| formula | symmetry | case | measured | method | remark | result |
|---|---|---|---|---|---|---|
| lithium tungsten oxide Li2WO4 | Fd-3m, #227 | +1.2% isotropic strain within the (001) plane | - | SevenNet-l3i5 (machine-learned potential) | - | E_strain 0.901 meV per atom; direction-averaged in-plane stress σip (positive for tension) 1.036 GPa |
| C3Mo2SiZr2 | P63mc, #186 | uniaxial strain ε = +1.5% along [1-100] | - | GGA-PBEsol | - | V/N 13 Å3/atom |
| CoNi2Cu | P2/m | - | - | r²SCAN | - | net spin moment 0.8 μB per atom |
| intermetallic Fe2Mo | P63/mmc, #194 | - | - | GGA-PBEsol | doubtful | V/N 12 Å3/atom |
| B2Nb2O7S | Cm, #8 | -3% isotropic strain within the (010) plane | - | PET-OMat-S (machine-learned potential) | - | V/N 10 Å3/atom |
| intermetallic Co2PtNi2 | R3m, #160 | - | - | GGA-PBEsol | - | net spin moment 1.0 μB per atom |
| thallium bismuth sulfide TlBiS2 | P63/mmc, #194 | at the lattice parameters of TlInS2 | - | GGA-PBEsol | - | mean nearest-neighbor separation 2.819 angstrom; Bi-site bond length averaged over the 6 nearest neighbours 2.760 angstrom |
| intermetallic FeCoNi6 | R-3m, #166 | - | - | GGA-PBEsol | - | net spin moment 1.0 μB per atom |
| wurtzite ZnS | P63mc | -1% biaxial strain in the (10-10) plane | - | revPBE+D3 | - | E_strain 1.236 meV per atom; direction-averaged in-plane stress σip (positive for tension) -1.162 GPa |
| Al2AsP | Cm, #8 | at the lattice parameters of Ga2PAs | - | vdW-DF | - | directional harmonic mean hole mass ⟨1/mh*⟩⁻¹ 0.311 m_0 |
| K3Li3PAs | R3m | -0.8% biaxial strain in the (0001) plane | - | HSE06@PBE | - | computed band-gap energy 1.8 eV |
| CuInTe2 | R-3m | - | - | WC | - | N(E) within ~0.2 eV of EF 0.613 states/eV per atom; Fermi-surface average of vF 6.332 10⁵ m/s |
| manganese iron zirconium nitride Mn3Fe3Zr2N2 | P-4m2, #115 | - | - | MACE-MPA-0 (machine-learned potential) | - | lowest optical phonon frequency at Γ (imaginary shown as negative) 99.49 cm^-1 |
| AlP | P63/mmc | - | - | r2SCAN+rVV10 | without LO-TO splitting | highest phonon wavenumber at q = 0 (without LO–TO splitting) 548 cm^-1 |
| zirconium aluminum nitride Zr3AlN | Cmcm, #63 | -0.5% isotropic strain within the (001) plane | - | SevenNet-0 (machine-learned potential) | - | V/N 18 Å3/atom |
| AsLi2O6Ta | R-3, #148 | - | - | GGA-PBE | - | lowest optical phonon frequency at Γ (imaginary shown as negative) 66.72 cm^-1 |
| SiO2 | P6222 | -1.5% biaxial strain in the (0001) plane | - | non-SCC DFTB (tight binding) | - | E_strain 2.517 meV per atom; direction-averaged in-plane stress σip (positive for tension) -2.061 GPa |
| Ga2AlSb3 | I-4m2 | - | - | r²SCAN | - | V/N 29 Å3/atom |
| NiAs-type MgTe | - | - | - | GGA-PBEsol | without LO-TO splitting | highest phonon wavenumber at q = 0 (without LO–TO splitting) 306 cm^-1 |
| hexagonal delafossite CuO2Sc | - | - | - | MACE-MPA-0 (machine-learned potential) | - | isotropic shear modulus μ (Hill approximation) 40.78 GPa; VRH-averaged elastic modulus E 111.5 GPa; C11 212.1 GPa; C12 73.63 GPa; C13 95.66 GPa; C33 334.2 GPa |
| gamma-N3Nb4 | I4/mmm, #139 | - | - | LDA | - | V/N 11 Å3/atom |
| intermetallic Pd2CdAl3 | Fmm2, #42 | - | - | PET-OMat-S (machine-learned potential) | - | lowest optical phonon frequency at Γ (imaginary shown as negative) 76.53 cm^-1 |
| cubic BaO3Sn | Pm-3m, #221 | - | - | GGA-PBE | - | lowest optical phonon frequency at Γ (imaginary shown as negative) 116.5 cm^-1 |
| Al3As4In3P2 | Cm, #8 | - | - | PET-OMat-S (machine-learned potential) | without LO-TO splitting | highest phonon wavenumber at q = 0 (without LO–TO splitting) 368 cm^-1 |
| 4H-CSi | P63mc, #186 | +1% isotropic strain within the (0001) plane | - | PET-OMat-S (machine-learned potential) | - | E_strain 3.704 meV per atom; direction-averaged in-plane stress σip (positive for tension) 5.533 GPa |
| HfO4Si | P2, #3 | - | HfO4Si (I41/amd): volume = 10.73 Å³/atom (diffraction) | SevenNet-l3i5+D3(BJ) (machine-learned potential) | - | V/N 17 Å3/atom |
| Mg4O8SiSn | F-43m, #216 | +3% isotropic strain within the (001) plane | - | PBE0@PBE | - | computed band-gap energy 5.2 eV |
| CaIn2Si2 | P4mm | +2% biaxial strain in the (001) plane | - | r²SCAN | - | V/N 29 Å3/atom |
| wurtzite GaP | - | -1.5% biaxial strain parallel to (0001), zero out-of-plane strain | unstrained GaP (F-43m): hole mass = 0.6 m_e (weighted average) | GGA-PBE | - | directional harmonic mean hole mass ⟨1/mh*⟩⁻¹ 0.258 m_0; E_strain 5.991 meV per atom; direction-averaged in-plane stress σip (positive for tension) -3.173 GPa |
| copper aluminum gallium oxide Cu2AlGaO4 | P-3m1, #164 | - | - | GW (G₀W₀@PBE) | - | computed direct band gap 2.997 eV |
| Ga2TeSe | P3m1 | -0.8% biaxial strain in the (0001) plane | - | r2SCAN+D3(BJ) | - | a-axis lattice constant 3.889 angstrom; lattice parameter c 33.07 angstrom; density 5.308 g/cm^3; mean nearest-neighbor separation 2.490 angstrom; minimum distance from Ga to its nearest neighbors 2.414 angstrom; maximum distance from Ga to its first-shell neighbors 2.615 angstrom |
| rock-salt AsLa | Fm-3m, #225 | - | volume = 29.09 Å³/atom (diffraction) | GGA-PBE | - | V/N 30 Å3/atom |